We ran Stillinger-Weber (force field) on ordered Cd0.625Hg0.375Te [Cm, no. 8] and found that its G_VRH is 17.75 GPa, its E_Hill is 46.73 GPa, its Poisson's ratio (Hill) is 0.317, its v_L (polycrystal) is 3.144 km s⁻¹, its transverse acoustic velocity v_T in polycrystalline form is 1.628 km s⁻¹ and its Debye temperature (elastic) is 167.7 K.

When BSbO4 [I4_1/amd, no. 141] is calculated with SevenNet-l3i5 (machine-learned potential), the G_VRH is 115.6 GPa, the E_Hill is 286.3 GPa, the elastic modulus C11 is 339.7 GPa, the elastic modulus C12 is -6.40 GPa, the elastic modulus C13 is 138.4 GPa and the elastic modulus C33 is 575.0 GPa.

We ran PET-OMAD-S (machine-learned potential) on TiMoN2 [P-3m1] and found that its G_VRH is 188.1 GPa, its E_Hill is 468.0 GPa, its elastic modulus C11 is 499.1 GPa, its elastic modulus C12 is 161.4 GPa, its elastic modulus C13 is 201.7 GPa and its elastic modulus C33 is 644.1 GPa.

When elemental tin [Pm-3m, no. 221] is calculated with PET-OMat-S (machine-learned potential), the G_VRH is 15.47 GPa, the E_Hill is 41.83 GPa, the elastic modulus C11 is 120.8 GPa, the elastic modulus C12 is 10.20 GPa and the elastic modulus C44 is 4.03 GPa. In the lab, Sn (body-centred tetragonal, I41/amd) shows a Young's modulus of 55 GPa. In the lab, Sn (β (tetragonal), I41/amd) shows a shear modulus of 20.6 GPa.

When MgHgBi [F-43m, no. 216] is calculated with SevenNet-0 (machine-learned potential), the G_VRH is 3.27 GPa, the E_Hill is 9.58 GPa, the elastic modulus C11 is 47.46 GPa, the elastic modulus C12 is 43.55 GPa, the elastic modulus C44 is 4.62 GPa and the Poisson's ratio (Hill) is 0.464.

When indium(III) nitride [P6_3/mmc, no. 194] is calculated with DFT-PBEsol, the G_VRH is 41.27 GPa, the E_Hill is 114.3 GPa, the energy difference ΔE with respect to the wurtzite phase is 337.4 meV/atom and the Poisson's ratio (Hill) is 0.385.

We ran MACE-MPA-0 (machine-learned potential) on Pb2TiReO6 [Fm-3m] and found that its G_VRH is 52.70 GPa, its E_Hill is 143.1 GPa, its elastic modulus C11 is 258.1 GPa, its elastic modulus C12 is 122.0 GPa, its elastic modulus C44 is 44.38 GPa and its Poisson's ratio (Hill) is 0.357.

When ZrTi3V2N6 [Pmm2, no. 25] is calculated with GFN1-xTB (tight binding), the G_VRH is 115.8 GPa, the E_Hill is 298.1 GPa, the Poisson's ratio (Hill) is 0.288, the v_L (polycrystal) is 7.607 km s⁻¹, the transverse acoustic velocity v_T in polycrystalline form is 4.154 km s⁻¹ and the Debye temperature (elastic) is 671.1 K.

When Pb3C2Ge [I-4m2] is calculated with PET-MAD-S 1.6 (machine-learned potential), the G_VRH is 24.96 GPa, the E_Hill is 66.48 GPa, the elastic modulus C11 is 149.6 GPa, the elastic modulus C12 is 22.32 GPa, the elastic modulus C13 is 38.83 GPa and the elastic modulus C33 is 98.19 GPa.

When Mg2CdHgTe4 [Cm] is calculated with PET-OMat-S (machine-learned potential), the G_VRH is 11.98 GPa, the E_Hill is 32.28 GPa, the Poisson's ratio (Hill) is 0.347, the v_L (polycrystal) is 3.167 km s⁻¹, the transverse acoustic velocity v_T in polycrystalline form is 1.533 km s⁻¹ and the Debye temperature (elastic) is 156.1 K.

We ran DFT-PBEsol on B1 aluminium nitride and found that its G_VRH is 228.4 GPa, its E_Hill is 531.6 GPa, its elastic modulus C11 is 455.8 GPa, its elastic modulus C12 is 167.3 GPa and its elastic modulus C44 is 310.9 GPa. Experimentally, AlN (P63mc) has a shear modulus of 137 GPa (ceramic, 298 K). Experimentally, AlN (hexagonal, P63mc) has a Young's modulus of 330 GPa.

When FePt3Co2 [Pmmm, no. 47] is calculated with MACE-MPA-0 (machine-learned potential), the G_VRH is 102.4 GPa and the E_Hill is 266.7 GPa.

We ran PET-OMat-S (machine-learned potential) on fcc metallic lithium and found that its G_VRH is 6.27 GPa, its E_Hill is 16.55 GPa, its elastic modulus C11 is 18.46 GPa, its elastic modulus C12 is 13.77 GPa, its elastic modulus C44 is 11.81 GPa and its Poisson's ratio (Hill) is 0.320. Measurements on Li (Im-3m) find a shear modulus of 4.4 GPa (Voigt-Reuss-Hill average of measured elastic constants). Measurements on Li (bcc, Im-3m) find a Young's modulus of 11.7 GPa and a Poisson's ratio of 0.36 (polycrystal, derived from measured elastic moduli).

We ran MACE-MPA-0 (machine-learned potential) on H2InFeO4 [Pm, no. 6] (remark: not the ground state) and found that its G_VRH is 66.71 GPa, its E_Hill is 168.9 GPa, its Poisson's ratio (Hill) is 0.266, its v_L (polycrystal) is 6.387 km s⁻¹, its transverse acoustic velocity v_T in polycrystalline form is 3.606 km s⁻¹ and its Debye temperature (elastic) is 562.3 K.

We ran PET-OMat-S (machine-learned potential) on GaAl2N2Sb [P21] and found that its G_VRH is 59.86 GPa and its E_Hill is 152.6 GPa.

We ran SevenNet-l3i5 (machine-learned potential) on LiNiO6Br [P312] and found that its G_VRH is 23.37 GPa, its E_Hill is 61.94 GPa, its elastic modulus C11 is 180.9 GPa, its elastic modulus C12 is 83.94 GPa, its elastic modulus C13 is 12.76 GPa and its elastic modulus C33 is 60.23 GPa.

We ran SevenNet-l3i5 (machine-learned potential) on α-sodium metaaluminate [R-3m, no. 166] and found that its G_VRH is 87.17 GPa, its E_Hill is 216.8 GPa, its elastic modulus C11 is 303.9 GPa, its elastic modulus C12 is 104.5 GPa, its elastic modulus C13 is 47.10 GPa and its elastic modulus C33 is 274.6 GPa.

When BaCaFeH6 [F-43m, no. 216] is calculated with SevenNet-0 (machine-learned potential), the G_VRH is 13.68 GPa, the E_Hill is 36.72 GPa, the elastic modulus C11 is 71.24 GPa, the elastic modulus C12 is 22.56 GPa and the elastic modulus C44 is 9.11 GPa.

When Ho3ScN4 [Pm-3m, no. 221] is calculated with SevenNet-l3i5 (machine-learned potential) (remark: not the ground state), the G_VRH is 117.2 GPa, the E_Hill is 286.1 GPa, the elastic modulus C11 is 323.5 GPa, the elastic modulus C12 is 93.80 GPa and the elastic modulus C44 is 118.8 GPa.

When CuAu-ordered In0.5Ga0.5Sb is calculated with PET-OMat-S (machine-learned potential), the G_VRH is 21.04 GPa, the E_Hill is 53.48 GPa, the elastic modulus C11 is 71.12 GPa, the elastic modulus C12 is 16.40 GPa, the elastic modulus C13 is 29.64 GPa and the elastic modulus C33 is 56.26 GPa.

When ordered Cd0.5Zn0.5Se [P-4m2, no. 115] is calculated with DFT-PBEsol, the G_VRH is 20.68 GPa, the E_Hill is 55.51 GPa, the elastic modulus C11 is 91.28 GPa, the elastic modulus C12 is 32.00 GPa and the elastic modulus C13 is 50.67 GPa.

When Cu2Ga2SSe3 [C2] is calculated with PET-OMAD-S (machine-learned potential), the G_VRH is 28.73 GPa and the E_Hill is 75.90 GPa.

When Ti3W3C5 [Cm, no. 8] is calculated with PET-OMat-S (machine-learned potential), the G_VRH is 144.6 GPa and the E_Hill is 356.4 GPa.

We ran PBE+D3(BJ) on magnesium silicon nitride [R3m, no. 160] and found that its G_VRH is 82.95 GPa, its E_Hill is 212.4 GPa, its elastic modulus C11 is 312.1 GPa, its elastic modulus C12 is 105.2 GPa and its elastic modulus C13 is 62.33 GPa. Experimentally, MgSiN2 (Pna21) has a shear modulus of 113 GPa (powder) and a Young's modulus of 281 GPa (ceramic).